{"compound": "NbMoPt6", "space_group": "P-6m2", "system": "-1% uniaxial strain along [0001]", "method": "PBEsol", "calculated bandgap energy [eV]": 0.00}
{"compound": "ordered Ga0.2Al0.8P", "space_group": "Imm2", "method": "r²SCAN", "remark": "doubtful", "electron band mass [m₀]": 0.33}
{"compound": "TaSi", "space_group": "Cmmm", "method": "r²SCAN", "bulk elastic modulus [GPa]": 190}
{"compound": "ordered Sn0.125Ge0.875", "space_group": "Amm2", "system": "-1% uniaxial strain along [100]", "method": "PET-OMAD-S (machine-learned potential)", "volume [Å³/atom]": 24.1}
{"compound": "InGa3N4", "space_group": "Cm", "system": "+1.5% biaxial strain in the (100) plane", "method": "PBEsol", "longest Ga–neighbour distance in the first coordination sphere [angstrom]": 2.038, "out-of-plane strain normal to (100) [%]": -0.853}
{"compound": "CsW2O6", "space_group": "Fd-3m", "system": "-3% biaxial strain in the (001) plane", "method": "PBEsol", "crystallographic density D_x [g/cm³]": 7.448, "mean distance to the closest neighbouring atom [angstrom]": 2.050, "minimum first-shell coordination distance d_min of O [angstrom]": 1.902, "longest O–neighbour distance in the first coordination sphere [angstrom]": 1.925, "out-of-plane strain normal to (001) [%]": 2.084}
{"compound": "ordered GeS0.5Se1.5", "space_group": "C2", "system": "-0.8% uniaxial strain along [001]", "method": "PET-MAD-S 1.6 (machine-learned potential)", "volume [Å³/atom]": 27.0}
{"compound": "cubic CsPbI3", "method": "LDA", "volume [Å³/atom]": 46.9, "experimental value": "CsPbI3 (Pnma): volume = 47.46 Å³/atom (295 K, diffraction)"}
{"compound": "CeRu2Si2", "space_group": "I4/mmm", "system": "-1.5% biaxial strain in the (001) plane", "method": "RPBE", "electronic DOS in a window of about ±0.2 eV centered on the Fermi energy [states/eV per atom]": 1.156}
{"compound": "half-Heusler HfNiSi", "system": "+2.25% uniaxial strain along [001]", "method": "PBEsol", "volume [Å³/atom]": 15.9}
{"compound": "NbWSe2Te2", "space_group": "P3m1", "system": "-1.5% biaxial strain in the (0001) plane", "method": "optB88-vdW", "volume [Å³/atom]": 24.5}
{"compound": "KAuC2N2", "space_group": "R-3", "method": "PBE0@PBE", "calculated bandgap energy [eV]": 4.59}